trigonal Cu-Al compound Cu₂Al₃ [P-3m1], shear strain of +1.2% between the [11-20] and [0001] directions | PBEsol | calculated band gap 0.00 eV
monoclinic Mg₄S₂SeTe [Pm] | PBEsol+D3(BJ) | energy of formation -1.25 eV/atom
trigonal cesium cadmium bismuth bromide CsCdBiBr₆ [P312] | HSE06+BSE | binding energy of the lowest direct exciton 1.093 eV | energy of the lowest bright exciton 3.401 eV | refractive index at 589 nm with excitons 2.175
Cr3Ge [Pm-3n], -1% biaxial strain in the (001) plane | PET-OMAD-S (machine-learned potential) | lowest optical phonon at the zone centre (negative if imaginary) 159.0 cm⁻¹
cubic mercury telluride HgTe [F-43m], uniaxial strain ε = +3% along [111] | rSCAN | calculated band gap 0.00 eV; vs expt.: unstrained HgTe (F-43m): band gap 0.0 eV (300 K)
CsK2Br3 [Immm] | GW (G0W0@HSE06) | calculated band gap 7.18 eV
HfSnS4 [P-3m1] | HSE06+D3(BJ) | calculated band gap 1.91 eV
LuPd [Cmcm] | PBEsol | energy of formation -0.90 eV/atom
monoclinic Mg-Ag-Al compound MgAgAl₄ [C2/m], biaxially strained by +1.6% in the (001) plane | EAM (force field) | lowest optical phonon at the zone centre (negative if imaginary) 69.17 cm⁻¹
8H-SiC, [1-100] axis strained by +3%, remaining dimensions unchanged | r2SCAN (remark: without LO-TO splitting) | top optical phonon 947 cm-1; vs expt.: unstrained SiC (3C (zinc blende), F-43m): highest zone-centre phonon 797.5 cm⁻¹ (292 K, FTIR reflectance)
tetragonal Zn₂AsBr [I-42d] | rev-vdW-DF2 | mean electron mass 0.10 m_e
hexagonal lutetium hafnium nitride LuHfN [P-6m2], lattice fixed to that of ScHfN | r2SCAN (remark: without LO-TO splitting) | top optical phonon 582 cm-1
orthorhombic Sr-Co-Ir-In compound Sr₂CoIrIn₄ [Amm2] | PBEsol | density of states within about 0.4 eV of the Fermi level 0.716 states/eV per atom | shear modulus (Hill average) 28.97 GPa | Young's modulus (Hill average) 74.49 GPa | highest zone-centre vibration of the computed cell 174.8 cm⁻¹ | energy of mixing from SrIrIn2 and SrCoIn2 in the Cmcm structure 4.788 meV/atom | Poisson's ratio (Hill average) 0.286
trigonal Ti₃S₂Se₄ [P3m1], biaxially strained by +0.5% in the (0001) plane | r2SCAN+D3(BJ) | lowest optical phonon at the zone centre (negative if imaginary) 26.33 cm⁻¹
trigonal HfTiSe₂Te₂ [P3m1], biaxially strained by +2% in the (0001) plane | r2SCAN+rVV10 | density of states within about 0.2 eV of the Fermi level 0.240 states/eV per atom | energy relative to the unstrained cell 7.097 meV/atom | mean in-plane stress, positive in tension 2.092 GPa
tetragonal Mg-Sc-Sn compound Mg₂ScSn [P4/mmm], biaxially strained by +2.4% in the (001) plane | HSE06 | lowest optical phonon at the zone centre (negative if imaginary) 137.4 cm⁻¹
hcp Ru, uniaxial strain ε = -2% along [1-100] | MS-PBEl (remark: doubtful) | energy relative to the unstrained cell 10.09 meV/atom
Zn2SnGeN4 [I-4], +0.5% uniaxial strain along [001] | HSE06 | calculated smallest direct gap 2.010 eV
monoclinic Ba₂ZnO₂BrCl [Cm] | HSE06 | calculated band gap 5.33 eV
Cd2Sn2S3Se [R3m] | r2SCAN | elastic constant C33 95.35 GPa | elastic constant C44 32.04 GPa | Poisson's ratio (Hill average) 0.314 | longitudinal speed of sound in a polycrystal 4.258 km/s | transverse speed of sound in a polycrystal 2.216 km/s | elastic Debye temperature 259.4 K
monoclinic CdZn₃S₃Te [Cm], uniaxial strain ε = +3% along [100] | HSE06 | volume 23.7 Å³/atom
trigonal yttrium gallium selenide YGaSe₃ [P3m1], lattice fixed to that of YInSe₃ | LDA (remark: doubtful: the gap is so narrow that the bands may be crossed or inverted) | calculated band gap 0.08 eV
ZnCN2 [C2/m] | r2SCAN | calculated band gap 2.53 eV; vs expt.: ZnCN2 (I-42d): band gap 4.32 eV (indirect gap)
SrZrO2S [P4mm] | PET-OMAD-S (machine-learned potential) | shear modulus (Hill average) 42.66 GPa | Young's modulus (Hill average) 110.8 GPa | elastic constant C11 199.3 GPa | elastic constant C12 54.69 GPa | elastic constant C13 70.74 GPa | elastic constant C33 90.41 GPa